With GGA-PBEsol, we obtain for Mg₂PbN₂ in P-3m1 an atomic volume of 14.4 Å3/atom.
With PET-OMAD-S (machine-learned potential), we obtain for Cu2O in Pn-3m an atomic volume of 12.6 Å3/atom. When Cu2O (Pn-3m) is measured, the volume is 12.97 Å³/atom (diffraction).
Calculations on PbRb₂Cl₆ in Fm-3m with r²SCAN yield an atomic volume of 30.1 Å3/atom. When PbRb2Cl6 (Fm-3m) is measured, the volume is 29.46 Å³/atom (diffraction).
Calculations on ordered Ge₀.₇₅Si₀.₂₅ in P3m1 (-1.5% biaxial strain in the (0001) plane) with GGA-PBEsol yield an atomic volume of 21.4 Å3/atom.
Calculations on TiSi₂C₃ in P3m1 (+1.5% biaxial strain in the (0001) plane) with LDA yield an atomic volume of 11.1 Å3/atom.
With SevenNet-0 (machine-learned potential), we obtain for tetragonal LaC2 in I4/mmm an atomic volume of 17.1 Å3/atom. When it is measured, the volume is 16.95 Å³/atom (diffraction).
Calculations on L12 Au₃Pt with GGA-PBEsol yield an atomic volume of 16.5 Å3/atom.
With PET-OMat-S (machine-learned potential), we obtain for NbSiAs in P4/nmm (at 2 GPa) an atomic volume of 16.2 Å3/atom. Experimentally, NbSiAs (P4/nmm) at ambient pressure has a volume of 16.04 Å³/atom (diffraction).
Calculations on YAgSb2 in P4/nmm with GGA-PBEsol yield an atomic volume of 23.5 Å3/atom.
With PET-OMat-S (machine-learned potential), we obtain for InP an atomic volume of 26.5 Å3/atom. In the lab, it shows a volume of 25.03 Å³/atom (diffraction).
With PET-MAD-S 1.6 (machine-learned potential), we obtain for antifluorite K₂Te (+2% biaxial strain in the (001) plane) an atomic volume of 46.3 Å3/atom. In experiments on unstrained K2Te (Fm-3m), the volume is 45.15 Å³/atom (diffraction).
With RPBE, we obtain for 2H-SiC in P6₃mc an atomic volume of 10.7 Å3/atom. Experiment gives it a volume of 10.34 Å³/atom (diffraction).
With LDA, we obtain for BN in Fmm2 (+3% biaxial strain in the (010) plane) an atomic volume of 9.3 Å3/atom. Experimentally, unstrained BN (F-43m) has a volume of 5.91 Å³/atom (diffraction).
With GGA-PBEsol, we obtain for rosiaite (PbSb₂O₆) (+1% biaxial strain in the (0001) plane) an atomic volume of 14.8 Å3/atom. In experiments on unstrained PbSb2O6 (P-31m), the volume is 14.49 Å³/atom (diffraction).
With PET-OMat-S (machine-learned potential), we obtain for ordered Si₀.₅Ge₀.₅ in P-3m1 (+3% biaxial strain in the (0001) plane) an atomic volume of 23.1 Å3/atom.
Calculations on zinc-blende CdSe with PET-MAD-S 1.6+D3(BJ) (machine-learned potential) yield an atomic volume of 28.4 Å3/atom. In experiments on CdSe (P63mc), the volume is 28.05 Å³/atom (diffraction).
Calculations on AlB₃N₄ in P-43m with GFN1-xTB (tight binding) yield an atomic volume of 7.2 Å3/atom.
Calculations on BeZnTe2 in P-4m2 with PET-OMAD-S (machine-learned potential) yield an atomic volume of 25.0 Å3/atom.
With PET-OMAD-S (machine-learned potential), we obtain for SnZnSb₂ in I-42d an atomic volume of 30.9 Å3/atom.
Calculations on ordered Ga₀.₅Al₀.₅P in P3m1 (-1% biaxial strain in the (0001) plane) with PBEsol+D3 yield an atomic volume of 20.0 Å3/atom.
Calculations on gamma-TiAl in P4/mmm with GGA-PBEsol yield an atomic volume of 15.8 Å3/atom.
With PBE+D3, we obtain for ZnTe (+1% uniaxial strain along [111]) an atomic volume of 28.6 Å3/atom. As measured, unstrained ZnTe (F-43m) has a volume of 28.22 Å³/atom (diffraction).
With GGA-PBE, we obtain for MoMgN₂ in P6₃/mmc an atomic volume of 9.9 Å3/atom. As measured, MoMgN2 (P63/mmc) has a volume of 9.68 Å³/atom (298 K, diffraction).
Calculations on wurtzite ZnS (+1% uniaxial strain along [0001]) with Stillinger-Weber (force field) yield an atomic volume of 19.8 Å3/atom. As measured, unstrained ZnS (P63mc) has a volume of 19.81 Å³/atom (diffraction).